When a freestanding sheet of ordered Sn$_{0.5}$Ge$_{0.5}$Se (space group P2$_1$/m) (2 layers thick) is calculated with rev-vdW-DF2 (remark: doubtful), the energy of cleavage is 0.43 J m⁻².
We ran DFT-PBEsol on a slab model of the (001) surface of MoFe$_2$B$_4$ (approx. thickness 12 Å, V instead of the outermost Fe) and found that its magnetic moment per atom is 0.28 μB per atom.
When CoPtNi (space group Imm2) is calculated with vdW-DF-cx, the mean density of states in a window of roughly ±0.2 eV centred on E$_F$ is 0.998 states/eV per atom, the avg. Fermi velocity v$_F$ is 3.105 10⁵ m/s, the electron spin polarization in an energy window around E$_F$ is -62.86 % and the largest on-site spin moment is 1.804 μ_B.
When the (100) surface of NbAs (space group I41md) (5.2 Å film) is calculated with PET-OMat-S (machine-learned potential), the γ$_{surf}$ is 2.17 J m⁻².
When ordered Sn$_{0.125}$Ge$_{0.875}$ (space group P3m1) is calculated with DFT-PBEsol, the cell length a is 4.084 Å and the c-axis length is 13.47 Å.
When the (11-20) surface of PtSeTe (space group P3m1) (3.9 Å film) is calculated with DFT-r2SCAN, the E$_{vac}$ − E$_{CBM}$ is 4.20 eV.
We ran DFT-PBE on a neutral Al antisite on the Cu site in Cu$_2$Al$_3$ (space group P$\bar{3}$m1) (30-atom host supercell) and found that its mean density of states in a window of roughly ±0.4 eV centred on E$_F$ is 0.321 states/eV per atom.
When the LuNi$_4$P$_2$ (0 0 1) surface (space group P4$_2$/mnm) (film 5.3 angstroms in thickness) is calculated with DFT-PBE (remark: doubtful: it includes the strain energy of another functional's geometry), the γ$_{surf}$ is 1.85 J m⁻².
When As substituting for Te in tetradymite-type Sb2SeTe2 (space group R-3m) (1 in 14) is calculated with PBE+D3(BJ) (remark: doubtful), the substitution energy is 0.71 eV.
Experimentally, bulk CuAl0.5Ga0.5O2 (alloy, R-3m) has a band gap of 2.84 eV (optical absorption). When the (11-20) surface of Cu2GaAlO4 (space group P-3m1) (7.3 Å film) is calculated with DFT-PBEsol, the calculated band gap E$_g$ is 0.97 eV.
We ran PET-OMat-S (machine-learned potential) on the Ti$_2$VC$_3$ (0 0 1) surface (space group Immm) (film 9.0 angstroms in thickness) and found that its γ$_{surf}$ is 3.19 J m⁻².
We ran PBE+D3(BJ) on a freestanding sheet of InTe (indium(II) telluride) (space group R3m) (3 layers thick) and found that its energy of cleavage is 0.32 J m⁻².